When Ti3V2N5 (#166) (at 10 GPa) is calculated with DFT (PBEsol) (remark: doubtful), the DOS near EF (about ±0.2 eV) is 0.472 states/eV per atom.

We ran DFT (r2SCAN) on YScV2Si4S4 (#107) (+2.4% biaxial strain in the (001) plane, other dimensions held) and found that its mean nearest-neighbor separation is 2.599 Å, its shortest center-to-vertex distance in the Si coordination polyhedron is 2.508 Å and its longest Si bond length in the first coordination shell is 2.648 Å.

When GaAs (#205) (on the lattice of InAs) is calculated with DFT (LDA), the bulk elastic modulus is 25 GPa. In the lab, unstrained GaAs (phase not stated) shows a bulk modulus of 76.9 GPa (77 K).

When Sr3Zr2TiO9 (#65) is calculated with DFT (PBEsol), the me* is 0.64 m0.

We ran DFT (PBEsol) on AuCuSb (P4/nmm) and found that its DOS near EF (about ±0.2 eV) is 0.327 states/eV per atom.

When Hf3Ru3BiAs2 (#143) is calculated with DFT (PBE) (remark: doubtful: it includes the strain energy of another functional's geometry), the heat of formation is -0.44 eV per atom.

We ran PET-MAD-S 1.6 (machine-learned potential) on HfTa2NbN4 (#65) and found that its heat of formation is -1.26 eV per atom.

We ran DFT (PBE) on Ca2Fe21B6 (#225) and found that its cell length a is 10.83 Å.

When rock-salt AgCl (#225) (+1.6% biaxial strain in the (111) plane) is calculated with GW (G0W0 from PBE), the calculated minimum direct band gap is 4.716 eV. In experiments on unstrained AgCl (Fm-3m), the smallest direct gap is 5.15 eV.

When SnGeSi4N8 (Pm) (+1.5% uniaxial strain along [001]) is calculated with HSE06@PBE, the calculated band-gap energy is 4.16 eV.

When CoPtCu2 (#99) is calculated with vdW-DF-C09, the magnetization M is 0.46 μB per atom.

We ran DFT (r2SCAN) on ZrGa2-type TiAl2 and found that its DOS near EF (about ±0.2 eV) is 0.391 states/eV per atom.

We ran DFT (PBEsol) on WVO4 (#65) (-3% uniaxial strain along [100]) and found that its cell volume per atom is 10.3 A^3/atom.

We ran DFT (r2SCAN) on HfC (#186) (-1.5% biaxial strain in the (0001) plane) (remark: doubtful) and found that its ε∞ (isotropic average) is 11.94.

When GaAlNAs (#25) is calculated with DFT (r2SCAN), the cell volume per atom is 16.0 A^3/atom.

We ran DFT (PBEsol) on InGa2N2Bi (P3m1) and found that its cell volume per atom is 18.2 A^3/atom.

We ran BLYP on Pb2ZrTiO6 (P4mm) (remark: doubtful: it relaxed to a cell whose proportions differ from the given one's by over 8%) and found that its E − E(Pmm2) is -6.78 meV atom⁻¹.

When a sheet of Hf2ZrS6 (+2% biaxial strain in its plane) is calculated with DFT (PBEsol) (remark: doubtful), the me* is 0.49 m0.

We ran DFT (PBEsol) on MgCo6Ga6 (P6/mmm) and found that its magnetization M is 0.25 μB per atom.

We ran PBEsol+D3(BJ) on In3GaSe4 (#156) (+3.6% shear strain between [1-100] and [0001]) and found that its calculated band-gap energy is 0.23 eV.

We ran rev-vdW-DF2 on 2H-MoTe2 (#194) and found that its cell length a is 3.534 Å, its c is 14.06 Å, its ρ is 7.667 g/cm^3, its mean nearest-neighbor separation is 2.731 Å, its shortest center-to-vertex distance in the Mo coordination polyhedron is 2.731 Å and its longest Mo bond length in the first coordination shell is 2.731 Å. Experiment gives MoTe2 (P63/mmc) a = 3.521, c = 13.966 Å (2H, XRD) and a density of 7.8 g/cm³ (2H (α)).

When cubic KTaO3 is calculated with PBE0, the calculated minimum direct band gap is 4.909 eV. As measured, KTaO3 (Pm-3m) has a smallest direct gap of 4.15 eV (295 K, spectroscopic ellipsometry).

When litharge (PbO) (-1.5% biaxial strain in the (001) plane) is calculated with DFT (LDA) (remark: without LO-TO splitting), the highest phonon wavenumber at q = 0 (without LO–TO splitting) is 457 cm-1.

We ran DFT (PBEsol) on LiAgCl2 (#166) (-1.6% uniaxial strain along [1-100]) and found that its calculated minimum direct band gap is 2.890 eV.

When SiGe (#51) (at 3 GPa) is calculated with SevenNet-l3i5 (machine-learned potential), the lowest Γ-point phonon frequency excluding acoustic modes (imaginary reported as negative) is 111.0 cm-1.

When Sn2PtSe6 (#164) is calculated with PBE+D3(BJ), the cell length a is 3.818 Å, the c is 16.72 Å, the ρ is 7.130 g/cm^3, the mean nearest-neighbor separation is 2.661 Å, the shortest center-to-vertex distance in the Se coordination polyhedron is 2.536 Å and the longest Se bond length in the first coordination shell is 2.726 Å.

When SnSiGe2 (R3m) (+1.6% biaxial strain in the (0001) plane, other dimensions held) is calculated with GFN1-xTB (tight binding), the strain energy Es is 5.437 meV atom⁻¹ and the average in-plane stress (tensile positive) is 2.071 GPa.

When B2NP (#160) is calculated with SevenNet-0 (machine-learned potential), the second-order elastic constant C44 is 87.21 GPa.

We ran PET-OMat-S (machine-learned potential) on In2GaSb3 (Imm2) and found that its elastic-constant Debye temperature TD is 194.0 K.

We ran DFT (LDA) on Ga2AlN3 (#156) (+1.5% uniaxial strain along [11-20]) and found that its cell length a is 3.128 Å, its c is 7.646 Å, its ρ is 5.290 g/cm^3, its mean nearest-neighbor separation is 1.906 Å, its shortest center-to-vertex distance in the Al coordination polyhedron is 1.879 Å and its longest Al bond length in the first coordination shell is 1.910 Å.

We ran PW91 on SrCaF4 (#166) (remark: doubtful: it includes the strain energy of another functional's geometry) and found that its heat of formation is -3.97 eV per atom.

When GaAl5N6 (#146) is calculated with SevenNet-l3i5+D3(BJ) (machine-learned potential), the lowest Γ-point phonon frequency excluding acoustic modes (imaginary reported as negative) is 198.2 cm-1.